G₀W₀@r2SCAN predicts that tetragonal BiOCl (using the r2SCAN-rVV10 relaxed structure) has a computed least direct gap of 4.38 eV. In the lab, it shows a smallest direct gap of 3.5 eV (298 K, optical absorption).
DFT-PBEsol gives SrNa2GeS4 (space group R3c, no. 161) a computed least direct gap of 2.60 eV. Measurements on it find a band gap of 3.8 eV (powder, optical absorption edge).
r2SCANh gives NaCl-type SrS (using the r2SCAN-rVV10 relaxed structure) a computed least direct gap of 3.99 eV. As measured, it has a smallest direct gap of 4.83 eV (NaCl structure, 2 K, at X).
r2SCANh predicts that BaV2O8Se (space group Pnma, no. 62) has a computed least direct gap of 3.04 eV. In the lab, it shows a band gap of 2.13 eV (powder, UV-vis diffuse reflectance).
DFT-HSE06 predicts that tetragonal Pb3O4 has a computed least direct gap of 2.27 eV.
PBE0 gives Ag5IO6 (space group R-3c) a computed least direct gap of 1.90 eV. In experiments on it, the band gap is 1.4 eV (optical).
PBE0 gives CdTmCsTe3 (space group Cmcm, no. 63) (using the r2SCAN-rVV10 relaxed structure) (remark: 4f levels left out) a computed least direct gap of 2.92 eV. Measurements on it find a band gap of 2.01 eV (orthorhombic).
LC-ωPBE gives In2Na2GeS6 (space group Cc, no. 9) (using the r2SCAN-rVV10 relaxed structure) a computed least direct gap of 8.39 eV. Measurements on it find a band gap of 3.17 eV (powder, 298 K, UV-vis diffuse reflectance).
PBE0 gives Li3N (space group P6/mmm, no. 191) a computed least direct gap of 2.92 eV.
an optimally tuned hybrid with spin-orbit coupling gives CaI2 (space group P-3m1, no. 164) (using the r2SCAN-rVV10 relaxed structure) a computed least direct gap of 6.34 eV.
r2SCAN0 gives InHg7S6Cl5 (space group P-1, no. 2) (using the r2SCAN-rVV10 relaxed structure) a computed least direct gap of 3.43 eV.
B3LYP predicts that orthorhombic CaBr2 has a computed least direct gap of 5.91 eV.